{"compound": "cubic RuTiTe", "space_group": "F4̄3m", "system": "ε_biax = +1.5% in the (111) plane", "method": "GGA-PBEsol", "harmonic mean of the directional hole effective masses [m0]": 0.567, "strain energy [meV atom⁻¹]": 5.912, "avg. in-plane stress (+ = tension) [GPa]": 3.329}
{"compound": "trigonal SnZrHfSe₆", "space_group": "P3m1", "method": "PBE+D3(BJ)", "remark": "doubtful: the gap is so narrow that the bands may be inverted", "conduction-band effective mass [m0]": 0.40}
{"compound": "SiSe2", "space_group": "Pa-3", "method": "rev-vdW-DF2", "mean density of states in a window of roughly ±0.4 eV centred on E_F [states/eV per atom]": 0.450, "energy per atom referenced to the Ibam structure [meV atom⁻¹]": 356.2}
{"compound": "cubic cesium hexabromoselenate(IV) (Cs₂SeBr₆)", "space_group": "Fm3̄m", "system": "uniaxial strain ∥ [111]: +2.4%, transverse dimensions constant", "method": "HSE06@PBE", "theoretical direct gap E_g,dir [eV]": 3.142}
{"compound": "Al", "space_group": "I4/mmm", "method": "DFT-LDA", "D(E_F) [states/eV per atom]": 0.449, "Fermi-surface average of v_F [10⁵ m/s]": 14.97, "total energy with respect to the face-centered cubic phase [meV atom⁻¹]": 74.78}
{"compound": "monoclinic Li₄Cl₃Br", "space_group": "C2/m", "method": "PBEsol+D3(BJ)", "remark": "doubtful: it includes the strain energy of another functional's geometry", "enthalpy of formation [eV per atom]": -1.9}
{"compound": "hcp Ni", "space_group": "P63/mmc", "method": "rSCAN", "remark": "doubtful", "Fermi-surface average of v_F [10⁵ m/s]": 2.422}
{"compound": "α-stannous selenide", "method": "DFT-LDA", "theoretical direct gap E_g,dir [eV]": 0.614, "experiment": "smallest direct gap = 1.05 eV (orthorhombic layered Pmcn, 300 K, polarised white-light reflection/transmission)"}
{"compound": "trigonal Zn₃MgO₄", "space_group": "P3m1", "system": "(0001) biaxial strain, ε_∥ = +1%, ε_⊥ = 0", "method": "rigid-ion Morse (force field)", "strain energy [meV atom⁻¹]": 2.360, "avg. in-plane stress (+ = tension) [GPa]": 3.156}
{"compound": "CrCoI4", "space_group": "Cmmm", "system": "at 2 GPa", "method": "GGA-PBEsol", "cell parameter a [Å]": 8.802, "b [Å]": 9.058, "c [Å]": 4.007, "mass per unit volume [g/cm³]": 6.430, "mean nearest-neighbor separation [Å]": 2.670, "I-site bond length averaged over the 3 nearest neighbours [Å]": 2.681}
{"compound": "monoclinic CrRb₃Si₂O₇", "space_group": "C2/c", "method": "PBE+U", "magnetic moment [μB per atom]": 0.2}
{"compound": "hexagonal aluminium antimonide (AlSb)", "space_group": "P6₃/mmc", "method": "GGA-PBEsol", "average volume per atom [Å^3/atom]": 23, "experiment": "AlSb (F-43m): volume = 28.86 Å³/atom (diffraction)"}